| crystal | space group | case | theory | remark | result | lab value |
|---|---|---|---|---|---|---|
| PbN3I | P21/m | - | DFT (r2SCAN) | - | median energy of the optical transitions 4.919 eV | - |
| Cd3Zn5Se4Te4 | R3m | - | hybrid DFT (HSE06) | - | computed smallest direct gap 0.933 eV | - |
| In4BNAs4 | R3m | - | PET-OMat-S (machine-learned potential) | - | elastic constant C44 25.38 GPa; Poisson's ratio (Hill average) 0.315; Vickers hardness (empirical estimate) 3.898 GPa; longitudinal speed of sound in a polycrystal 4.156 km/s; transverse speed of sound in a polycrystal 2.158 km/s; elastic Debye temperature 251.1 K | - |
| SrGe2Te3 | Immm | - | DFT (PBEsol) | - | lowest optical phonon at the zone centre (negative if imaginary) -95.08 cm⁻¹ | - |
| PdAu2Zn2 | R-3m | - | hybrid DFT (HSE06) | doubtful: it includes the strain energy of another functional's geometry | formation energy -0.39 eV/atom | - |
| Pb5SnSe6 | P-3m1 | +1% biaxial strain in the (11-20) plane | GFN1-xTB (tight binding) | - | energy relative to the unstrained cell 2.730 meV/atom; mean in-plane stress, positive in tension 1.695 GPa | - |
| YPdAl5 | P4/mmm | -0.5% uniaxial strain along [100] | PET-OMAD-S (machine-learned potential) | - | volume 17.9 Å³/atom | - |
| SnTe (tin telluride) | P63/mmc | - | DFT (LDA) | - | volume 30.4 Å³/atom | SnTe (Fm-3m): volume = 31.11 Å³/atom (diffraction) |
| Mg3Au4Al | I4/mmm | - | r2SCAN+SOC | - | density of states within about 0.2 eV of the Fermi level 0.246 states/eV per atom | - |
| U2PtC2 | I4/mmm | - | hybrid DFT (HSE06) | doubtful | volume 16.3 Å³/atom | - |
| CuSbN2 | I-42d | - | DFT (r2SCAN) | - | bulk modulus 140 GPa | - |
| AlAgF6 | R-3 | -3% uniaxial strain along [0001] | AM05 | - | volume 11.9 Å³/atom | - |